Compound  Space group  System  Method  Remark  Result  experiment
GaInNAs  Pmn2₁  -  PET-OMat-S (machine-learned potential)  -  volume 19 Å3/atom  -
A15 V₃Au  Pm3̄n  -1.6% biaxial strain in the (110) plane  DFT-PBEsol  -  minimum optical phonon frequency ω_min at the Γ point (imaginary modes negative) 83.50 1/cm  -
ordered Mg₀.₇₅Zn₀.₂₅O  Cmmm  -1% biaxial strain in the (001) plane  GW (G0W0 from HSE06)  -  calculated min. direct gap 6.725 eV  -
CsPSSe2  Immm  +0.8% uniaxial strain along [100]  hybrid DFT (HSE06)  -  a-axis lattice constant 7.595 Å; cell parameter along the b axis 9.622 Å; c-axis length 9.883 Å; crystal density 3.254 g/cm³; average nearest-neighbor distance 2.480 Å; distance from sulfur to the closest atom in its first coordination shell 2.140 Å  -
KSrP  F-43m  -  vdW-DF2  -  GH 13.95 GPa; Hill-averaged Young's modulus 35.59 GPa; elastic tensor component C11 53.87 GPa; elastic tensor component C12 12.82 GPa; elastic tensor component C44 10.72 GPa  -
CsCl-type LiPd  Pm-3m  -  hybrid DFT (HSE06)  without LO-TO splitting  highest-frequency Γ mode without LO–TO splitting 361 1/cm  -
PtNi4  I4/m  -1.5% uniaxial strain along [110]  SevenNet-0 (machine-learned potential)  -  volume 12 Å3/atom  -
HfTaZn₂  P4/mmm  -  HSE12  -  calculated E_gap 0.0 eV  -
Er₂SbO₂  I4/mmm  -  hybrid DFT (HSE06)  -  total magnetic moment per atom 1.2 μB per atom  -
orthorhombic SiS₂  Ibam  +3.6% shear strain between [100] and [010]  rev-vdW-DF2  -  E_strain 1.189 meV per atom; shear component of the stress tensor 0.438 GPa  -
Zr₂SnS₆  C2/m  -  DFT (r2SCAN)  -  hole eff. mass (directional harmonic avg.) 0.942 m_0  -
Sr₂AlNbO₆  Fm3̄m  +1.6% uniaxial strain along [110], other dimensions held  DFT (r2SCAN)  -  minimum optical phonon frequency ω_min at the Γ point (imaginary modes negative) 32.45 1/cm; one-third of the trace of the high-frequency dielectric tensor 4.237; long-wavelength refractive index n∞ averaged over polarisation directions 2.058  -
AgC2Se2O6F6  P-1  -  HSE06+D3(BJ)  -  calculated E_gap 0.0 eV  -
ScRhNiZn  F4̄3m  -  mBEEF  -  volume 14 Å3/atom  -
MgGeTe2  P63mc  -  MVS  -  hole eff. mass (directional harmonic avg.) 0.786 m_0  -
GaPO4  F-43m  -  hybrid DFT (HSE06)  -  calculated E_gap 6.5 eV  GaPO4 (P3121): band gap 7.1 eV
Pt₂AgAu  P2/m  +2% biaxial strain in the (001) plane  DFT-PBEsol  -  volume 16 Å3/atom  -
VMo₂P₃  R32  -  rMS-RPBEl  -  ΔEf -0.7 eV atom⁻¹  -
beta-MoSi₂  -  -  PET-OMAD-S (machine-learned potential)  -  minimum optical phonon frequency ω_min at the Γ point (imaginary modes negative) 184.4 1/cm  -
CuCdI₃  C2/m  -  rVV10  -  volume 34 Å3/atom  -
ZrMoS₂Te₂  P3m1  -  rev-vdW-DF2  -  electronic density of states near the Fermi level (within about 0.2 eV) 0.416 states/eV per atom  -
VGaF₆  R3̄  -  DFT (r2SCAN)  -  ΔEf -3.1 eV atom⁻¹  -
CdGa2O4  P-42m  +1.2% biaxial strain in the (001) plane  r²SCAN+D4  without LO-TO splitting  highest-frequency Γ mode without LO–TO splitting 685 1/cm  -
Mo  -  +1.5% uniaxial strain along [001]  LAK  -  calculated E_gap 0.0 eV  unstrained Mo (Im-3m): band gap 0 eV (a metal, no gap)
AgCuCdGeSe3S  P1  -  DFT-PBEsol  -  bulk modulus B0 63 GPa  -
orthorhombic PtSi  -  -  DFT-PBEsol  -  calculated E_gap 0.0 eV  band gap 0 eV (B31, a metal, no gap)
ordered Ca₃In₀.₅Ga₀.₅O  Fm3̄m  -  DFT (LDA)  -  ΔEf -1.6 eV atom⁻¹  -
Zn₂SiO₄  I4̄2m  at 12 GPa  DFT (LDA)  -  volume 11 Å3/atom  Zn2SiO4 (R-3) at ambient pressure: volume 12.42 Å³/atom (diffraction)
FeAuF₆  R3̄  -  DFT-PBEsol  -  ΔEf -1.5 eV atom⁻¹  -
β-CoGa  -  +2% uniaxial strain along [001]  DFT (LDA)  without LO-TO splitting  highest-frequency Γ mode without LO–TO splitting 254 1/cm  -
As₂Se₃  C2/m  -1.5% uniaxial strain along [010], other dimensions held  PBE0  -  calculated E_gap 1.7 eV  unstrained As2Se3 (amorphous): optical gap 1.76 eV (Tauc plot)
ordered NaIn₀.₅Al₀.₅S₂  I4̄  -  DFT (LDA)  -  volume 23 Å3/atom  -